Calculated properties

Ir1 Ni1 Pt1 Ta1 (I-4m2, No. 119) / PET-OMat-S (machine-learned potential) / formation energy: -0.58 eV per atom
In3 O6 Y1 (R3, No. 146) / DFT-PBEsol / formation energy: -2.11 eV per atom
Co1 Fe2 Pt5 (I4/mmm, No. 139) / DFT-PBEsol / polycrystalline transverse sound velocity: 2.545 km s⁻¹ / θD from elastic constants: 352.9 K
monoclinic BaBiO3 (C2/m, No. 12), -2% (001) biaxial strain / SevenNet-l3i5 (machine-learned potential) (remark: without LO-TO splitting) / maximum zone-center phonon frequency (no LO-TO splitting): 481 1/cm [experiment: unstrained BaBiO3 (monoclinic distorted perovskite, C2/m): highest zone-centre phonon = 570 cm⁻¹ (Raman scattering)]
Au1 Hf2 Mn1 (P4/mmm, No. 123) / DFT-PBEsol / elastic constant C13: 145.8 GPa / elastic constant C33: 209.3 GPa / elastic constant C44: 50.51 GPa / Poisson's ratio (Hill): 0.368 / polycrystalline longitudinal elastic wave velocity vl: 3.943 km s⁻¹ / polycrystalline transverse sound velocity: 1.802 km s⁻¹
Ge1 Mg2 O4 (P-3m1, No. 164) / DFT-r2SCAN / CBM effective mass: 0.40 m0
Ba1 La1 Sb2 Zn2 (P-3m1, No. 164) / DFT-PBEsol / bulk elastic modulus: 52 GPa
In1 Se1 (Pnnm, No. 58) / DFT-HSE06 / computed direct gap Eg,dir: 2.062 eV [experiment: In1 Se1 (rhombohedral, R3m): smallest direct gap = 1.35 eV]
ZnB2GeO6 (R-3) / DFT-PBEsol (remark: without LO-TO splitting) / maximum zone-center phonon frequency (no LO-TO splitting): 1233 1/cm
Cu3 Rb1 S1 Se1 (P3m1, No. 156) / DFT-PBEsol / direction-averaged hole mass mh (harmonic mean): 0.561 m0 / modulus of rigidity (Hill average): 10.77 GPa / Hill-averaged Young's modulus: 27.12 GPa / elastic constant C11: 43.16 GPa / elastic constant C12: 13.63 GPa
Mg1 Pb1 Sn1 Te3 (Imm2, No. 44) / DFT-HSE06 / computed direct gap Eg,dir: 1.224 eV
C2 Ge1 Si4 Sn5 (Cm, No. 8), +2% (001) biaxial strain / PET-MAD-S 1.6 (machine-learned potential) (remark: without LO-TO splitting) / maximum zone-center phonon frequency (no LO-TO splitting): 764 1/cm